As measured, CsPbI3 (Pnma) has a formation enthalpy of -538.9 kJ/mol (solution calorimetry in DMSO). Calculations on caesium lead triiodide (I4/mcm) with DFT-LDA (remark: doubtful: it includes the strain energy of another functional's geometry) yield a heat of formation of -1.28 eV/atom. Calculations on Pd2Au3In3 (P-62m) with SCAN (remark: doubtful: it includes the strain energy of another functional's geometry) yield a heat of formation of -0.38 eV/atom.